Crystal	Space group	System	lab value	Theory	Remark	Result
ScIrCoB2	I-4m2	neutral Ir vacancy, 25-atom cell, from the pure elements	-	MS-B86bl	doubtful: it includes the strain energy of another functional's geometry	defect formation energy 3.48 eV
CaCo4Sn6(001) slab	I-42m	13.9 Å film	-	mBEEF	-	work function 4.73 eV
Sb2SnTe4	R-3m	substitutional Mn on the Sn site (MnSn), 1 in 4	-	rMS-RPBEl	doubtful: it includes the strain energy of another functional's geometry	substitution energy -0.03 eV
CrNbTe5(010) slab	P21/m	9.6 Å film	-	PBEsol	-	mean distance to the nearest neighbour 2.676 Å; distance between the film's outermost nuclei 8.091 Å; shortest distance between two atoms 2.553 Å
CrN6Ti3Zr2	P-1	substitutional Pb on the Zr site (PbZr), 1 in 4	-	r2SCAN	-	lattice constant a 3.116 Å; lattice constant b 5.401 Å; lattice constant c 8.198 Å; mean distance from the doped site to its 6 nearest neighbours 2.405 Å; change in volume per atom 3.686 %
CrO2Sn	R-3m	substitutional N on the O site (NO), 1 in 14	-	r2SCAN	doubtful	substitution energy 3.24 eV
Li3As (lithium arsenide)	P63/mmc	(0001) facet, 11.7 Å film	-	evGW0@r2SCAN	-	calculated band gap 2.37 eV
Ga5PSb4	Imm2	-	-	r2SCAN	-	calculated smallest direct gap 0.312 eV
Se3Sn2Te	Pmn21	2D slab, 1 layer	-	r2SCAN+D3(BJ)	-	energy of formation -0.27 eV per atom
AlGa2	P4/mmm	substitutional Cd on the Ga site (CdGa), 1 in 36	-	PBEsol	-	density of states within about 0.4 eV of the Fermi level 0.386 states/eV per atom
Na2ZrF6 (disodium hexafluorozirconate)	P-31m	neutral Ar interstitial (Ar_i), 27-atom cell, from the pure elements	-	PBEsol	-	defect formation energy 1.75 eV
RbZn2BO3Cl2	R32	Cd substituting for Zn, 12.5% Cd	undoped RbZn2BO3Cl2 (R32): optical gap 6.26 eV (UV absorption)	HSE06	-	calculated widest gap near the Fermi level 5.269 eV; calculated gap between filled and empty levels 5.269 eV
CuMgNiSc	F-43m	substitutional Hf on the Sc site (HfSc), 1 in 8	-	r2SCAN+rVV10	-	density of states within about 0.4 eV of the Fermi level 0.620 states/eV per atom
Ta3Sn	P4/mmm	neutral Sn-on-Ta antisite (site 1 of 2), 32-atom cell, Sn-rich	-	r2SCAN	-	defect formation energy 1.17 eV
Heusler Pd2SnTi(110) slab	Fm-3m	4.5 Å film	-	PBEsol	-	work function 4.44 eV
AgCu4Zn5	P4/mmm	-	-	PBEsol	-	energy of formation -0.09 eV per atom
ZrIr2Cu	P4/mmm	Au substituting for Ir, 12.5% Au	-	r2SCAN	-	lattice constant a 4.032 Å; lattice constant c 3.748 Å; mean distance from the doped site to its 12 nearest neighbours 2.818 Å; change in volume per atom 1.332 %
hcp titanium	-	-	volume 17.66 Å³/atom (diffraction)	MACE-MPA-0 (machine-learned potential)	-	volume 17.3 Å³ per atom
NbRu6Ti5	Immm	neutral Ti on the Ru site (TiRu) (next to 1 Nb and 7 Ti), 24-atom cell	-	HSE06	-	density of states within about 0.4 eV of the Fermi level 0.362 states/eV per atom
As4Ba2In2Sr	P-1	substitutional Ge on the As site (GeAs) (3-fold site), 1 in 16	-	HSE06	-	calculated widest gap near the Fermi level 0.509 eV; calculated gap between filled and empty levels 0.000 eV
Br5InNa4	-	thin (100)-oriented layer, about 14 Å thick ({310} on the underlying cubic axes)	-	HSE06	-	ionization potential 4.42 eV
PtAl4Si	R-3m	neutral Pt vacancy, 24-atom cell	-	PBEsol	-	density of states within about 0.4 eV of the Fermi level 0.343 states/eV per atom
AgLa2Si	P21/m	-	-	mBEEF	-	density of states within about 0.2 eV of the Fermi level 1.006 states/eV per atom
O12V6W(10-11) slab	R-3	11.2 Å film	-	r2SCAN+rVV10	-	net moment 0.63 μB per atom
Ta2WO6	C2/m	-	-	r2SCAN	-	lattice constant a 4.896 Å; lattice constant b 8.898 Å; lattice constant c 4.642 Å; density 10.55 g/cm³; mean distance to the nearest neighbour 1.984 Å; mean distance from W to its 6 nearest neighbours 1.966 Å
F6PbPd(11-20) slab	R-3m	11.0 Å film	-	HSE06	-	surface energy 0.13 J/m²
Au4Cu	C2/m	-	-	r2SCAN	-	density of states within about 0.4 eV of the Fermi level 0.273 states/eV per atom
Co2Rh7(0001) slab	P-31m	12.8 Å film	-	HSE06	not the ground state; doubtful: it includes the strain energy of another functional's geometry	surface energy 1.44 J/m²
AgCdNaSe2(11-20) slab	P3m1	4.3 Å film	-	HSE06	-	electron affinity 2.46 eV
Ca2In3Pt2Sn	Cm	substitutional Zr on the Ca site (ZrCa) (next to 8 In, 3 Pt and 2 Sn), 1 in 8	-	HSE06	doubtful: it includes the strain energy of another functional's geometry	substitution energy 0.95 eV
alpha-thorium(IV) chloride(100) slab	-	6.4 Å film	-	HSE06	-	mean distance to the nearest neighbour 2.687 Å; shortest distance between two atoms 2.541 Å
Ir6MoRh	P-6m2	neutral B interstitial (B_i), 24-atom cell, from the pure elements	-	optB88-vdW	doubtful: it includes the strain energy of another functional's geometry	defect formation energy 2.02 eV